Calculated properties

GdTl (P4/mmm, no. 123), (110) face / r2SCAN (remark: on (110), nearest to Gd and Tl) / r2SCAN activation energy for dissociation of adsorbed H<sub>2</sub>O 0.69 eV / E<sub>TS</sub> for H<sub>2</sub>O dissociation in r2SCAN -0.174 eV
Ga<sub>2</sub>AlAsTe<sub>3</sub> (Cm, no. 8) / HSE06 / calculated smallest direct gap 0.83 eV
CuNi7S16 (R-3) / r2SCAN / bulk elastic modulus 92 GPa
InSbS4 (P2/m) / rev-vdW-DF2 / magnetization M 0.00 μ_B/atom
Ni5Pd7 (C2/m) / r2SCAN / calculated band gap 0.00 eV
Ba<sub>6</sub>Y<sub>2</sub>Al<sub>4</sub>O<sub>15</sub> (P2/c, no. 13), (013) face / r2SCAN / surface energy 1.10 J/m2
CdAu<sub>2</sub>GeTe<sub>2</sub>Se<sub>2</sub> (C2, no. 5), (101) face / RPBE (remark: relaxed again to an a axis 10% longer than its try's) / DFT (RPBE) adsorption energy for H* -0.04 eV
Mg<sub>8</sub>Al<sub>15</sub>RuO<sub>32</sub> (R-3m, no. 166) / r2SCAN / bulk elastic modulus 199 GPa
Rb<sub>2</sub>CuF<sub>5</sub> (Pnma, no. 62) / r2SCAN / formation enthalpy -2.45 eV/atom
Ti<sub>9</sub>C<sub>2</sub>N<sub>4</sub> (P-3c1, no. 165), isolated Pd solute atom / r2SCAN / dissolution energy of palladium 1.74 eV / Pd dissolution enthalpy under solute-saturated conditions 2.61 eV / relaxation volume of the Pd solute 15.5 Å3
tetraarsenic triselenide (Pnma, no. 62) / HSE06+D3 / calculated band gap 1.74 eV
N-niobium pentoxide / HSE06 / average volume per atom 14.0 Å3/atom [experiment: Nb2O5 (C2/c): volume = 11.91 Å³/atom (diffraction)]
GaGeSe (R-3m, no. 166) / r2SCAN+D4 / ρ<sub>calc</sub> 5.07 g/cc / E<sub>compound</sub> − E<sub>competing</sub> phases 8 meV/atom
Fe<sub>5</sub>Ni<sub>4</sub> (I4/mmm, no. 139), elements: metals / r2SCAN / lowest energy change on exchanging the positions of two dissimilar atoms 0.34 eV
VFe<sub>14</sub>Al (Cmmm, no. 65), (111) face, slab: large / RPBE / DFT (RPBE) adsorption energy for O* -1.311 eV
ScAlN<sub>2</sub> (Pna2<sub>1</sub>, no. 33) / r2SCAN / magnetization M 0.00 μ_B/atom